Fe₂GaMoO₆ (R3) was studied in r²SCAN+U, where its formation energy from the elements equals -1.9 eV/atom.

Within r²SCAN+rVV10, Zn₈(ClO₄)(NO₃)₁₅ (R3) is found to have a formation energy from the elements of -0.6 eV/atom.

Within r²SCAN+U+rVV10, NiMn₁₂Cl₂₁F₅ (P1) is found to have a formation energy from the elements of -1.8 eV/atom.

KTa₂O₄F₃ (I4/mmm) was studied in r²SCAN+rVV10, where its formation energy from the elements equals -3.2 eV/atom.

K₅Th₂F₁₃ (C2/m) was studied in DFT (r2SCAN), where its formation energy from the elements equals -3.7 eV/atom.

Within r²SCAN+rVV10, EuS₃ (Aea2) is found to have a formation energy from the elements of -1.2 eV/atom.

SrAlBO₄ (P6₃) was studied in DFT (r2SCAN), where its formation energy from the elements equals -3.1 eV/atom.

Within hybrid DFT (HSE06), chalcopyrite CuAlS₂ (I4̄2d) is found to have a formation energy from the elements of -1.0 eV/atom.

Within DFT (r2SCAN), K₃Na₃TcAs₃O (P6₃mc) is found to have a formation energy from the elements of -0.7 eV/atom.

Within DFT (r2SCAN), Rb₄Fe₁₀O₁₇ (P1) is found to have a formation energy from the elements of -1.7 eV/atom.

Within r²SCAN+rVV10, ZrTiNbCu (P4/nmm) is found to have a formation energy from the elements of -0.1 eV/atom.

When CaUO4 (R-3m) is measured, the formation enthalpy is -2002 kJ/mol. Within DFT (r2SCAN), CaUO₄ (Cmmm) (NSP calculation) is found to have a formation energy from the elements of -3.4 eV/atom.

Cs2NaTlF6 (Fm-3m) was studied in hybrid DFT (HSE06), where its formation energy from the elements equals -2.5 eV/atom.

LaFe₂Si₂ (I4/mmm) was studied in DFT (r2SCAN), where its formation energy from the elements equals -0.5 eV/atom.

FeCoRh2 (Fm-3m) was studied in DFT (r2SCAN), where its formation energy from the elements equals -0.1 eV/atom.

Within DFT (r2SCAN), Re₂NiBe₂Si (Cmcm) (NSP calculation) is found to have a formation energy from the elements of -0.4 eV/atom.

TlTe (I4/mcm) was studied in DFT-PBE, where its formation energy from the elements equals -0.2 eV/atom.

When CrCl2 (orthorhombic, Pnnm) is measured, the formation enthalpy is -94.5 kcal/mol (298 K). CrCl₂ (I4₁/amd) was studied in r²SCAN+U, where its formation energy from the elements equals -1.4 eV/atom.

TaBe₂B₆ (P6₃/mmc) was studied in DFT (r2SCAN), where its formation energy from the elements equals -0.1 eV/atom.

Within r²SCANh, orthorhombic CaSnO₃ is found to have a formation energy from the elements of -2.5 eV/atom.

Within r²SCAN+rVV10, MgBePH (P3m1) is found to have a formation energy from the elements of -0.4 eV/atom.

Pb₂ThF₈ (P4/mmm) was studied in hybrid DFT (HSE06), where its formation energy from the elements equals -3.1 eV/atom.

Na₂BeH₄ (Fddd) was studied in DFT (r2SCAN), where its formation energy from the elements equals -0.3 eV/atom.

RbFe(O2)(S2O6) (P2/m) was studied in r²SCAN+U, where its formation energy from the elements equals -1.4 eV/atom.

TaSe2 (P-3m1) was studied in r²SCAN+D4, where its formation energy from the elements equals -0.9 eV/atom.

Within DFT-PBE, Heusler TmAu2In (Fm-3m) is found to have a formation energy from the elements of -0.7 eV/atom.

MgZn₂Be₂Se₅ (C2) was studied in r²SCANh, where its formation energy from the elements equals -1.0 eV/atom.

Mn₂As (Pm) was studied in DFT (r2SCAN), where its formation energy from the elements equals -0.3 eV/atom.

When Mn2SiO4 (Pnma) is measured, the formation enthalpy is -1730.5 kJ/mol, or -2.5622 eV/atom (298 K). Within DFT (r2SCAN), alpha-Mn₂SiO₄ is found to have a formation energy from the elements of -2.4 eV/atom.

BaPbTeO₆ (P6̄c2) was studied in DFT (r2SCAN), where its formation energy from the elements equals -1.6 eV/atom.

LiCa₂VN₃ (C2/m) was studied in r²SCAN+rVV10, where its formation energy from the elements equals -1.2 eV/atom.

Within DFT (r2SCAN), NaMgPS₄ (I4̄) is found to have a formation energy from the elements of -1.0 eV/atom.